Simulation summary

LDA run on LaInO3 (P63/mmc), -3% uniaxial strain along [11-20] finished: V/N = 15.0 A^3/atom [experiment: unstrained LaInO3 (Pnma): volume = 13.97 Å³/atom (295 K, diffraction)]
PBEsol run on LaMg3 (Pm-3m, No. 221) finished: V/N = 27.2 A^3/atom [experiment: LaMg3 (Fm-3m): volume = 26.29 Å³/atom (diffraction)]
LDA run on CdCs2S2 (Ibam, No. 72), (010) biaxial strain, ε = -0.8% finished: V/N = 32.3 A^3/atom
r²SCAN+rVV10 run on CoZrMg (Cmcm, No. 63), at 3 gigapascals finished: V/N = 17.6 A^3/atom
PET-MAD-S 1.6 (machine-learned potential) run on tetragonal silver thiogallate finished: V/N = 21.5 A^3/atom [experiment: volume = 21.30 Å³/atom (diffraction)]
PET-OMat-S (machine-learned potential) run on HgCs2Br (Cmcm, No. 63) finished: V/N = 53.4 A^3/atom
r²SCAN-L run on NbTaAl10 (P312) finished: V/N = 15.8 A^3/atom
r2SCAN run on MgCaBa2N8 (C2, No. 5) finished: V/N = 15.9 A^3/atom
MACE-MPA-0 (machine-learned potential) run on PbZnAg2Te4 (I-42m, No. 121) finished: V/N = 33.9 A^3/atom
HISS run on SnPb3Se3S (Cm, No. 8) finished: V/N = 28.2 A^3/atom
mBEEF run on NaCaLuH6 (P-6) finished: V/N = 11.0 A^3/atom
MS2 run on Hf2N2S (P-3m1, No. 164), at 4 gigapascals finished: V/N = 13.7 A^3/atom
PBEsol run on CuCo3Pr2B4 (C222, No. 21) finished: V/N = 12.1 A^3/atom
PET-OMat-S (machine-learned potential) run on SnCdCuAgSe4 (I-4, No. 82) finished: V/N = 27.1 A^3/atom
r2SCAN run on AuAgBa2Sb2 (Pc, No. 7) finished: V/N = 31.7 A^3/atom
MACE-MPA-0 (machine-learned potential) run on RuMgO4 (P2/c, No. 13) finished: V/N = 11.2 A^3/atom
r2SCAN run on SeO2 (P41212) finished: V/N = 14.7 A^3/atom [experiment: SeO2 (P42/mbc): volume = 14.65 Å³/atom (173 K, diffraction)]
r2SCAN run on AlGa3N2As2 (R3m, No. 160) finished: V/N = 16.6 A^3/atom
PET-OMat-S (machine-learned potential) run on Ni2STe (P-4m2) finished: V/N = 18.9 A^3/atom
HSE06 run on LuIrCoIn (F-43m) finished: V/N = 16.8 A^3/atom
PBEsol run on Pt5Pr (P6/mmm, No. 191) finished: V/N = 17.9 A^3/atom [experiment: volume = 18.10 Å³/atom (diffraction)]
r2SCAN run on ordered MgS0.5Te0.5 (R-3m, No. 166) finished: V/N = 21.7 A^3/atom
r2SCAN run on Ga2Au3Dy (P6/mmm, No. 191) finished: V/N = 19.6 A^3/atom
LDA run on GaCuRh2 (Fm-3m, No. 225) finished: V/N = 12.6 A^3/atom
PBEsol run on KCaI2Br (P1) finished: V/N = 40.8 A^3/atom
rVV10 run on ZnAgCl3 (Cmc2_1, No. 36) finished: V/N = 24.4 A^3/atom
LDA run on copper(I) tetracyanoborate (CuBC4N4) (P-43m, No. 215), (111) biaxial strain, ε = +1.2% finished: V/N = 15.0 A^3/atom
OFR2 run on Tl2CaI4 (C2/m, No. 12), at 3 gigapascals finished: V/N = 34.0 A^3/atom
SOGGA11 run on CuRh2W (Pmmm, No. 47) finished: V/N = 14.1 A^3/atom
r2SCAN run on Zn5Sr (P6/mmm, No. 191) finished: V/N = 19.4 A^3/atom [experiment: Zn5Sr (Pnma): volume = 19.59 Å³/atom (diffraction)]
optB88-vdW run on InAl3P2Bi2 (Amm2, No. 38) finished: V/N = 28.1 A^3/atom
r2SCAN run on Al3NPSb (P3m1, No. 156) finished: V/N = 19.4 A^3/atom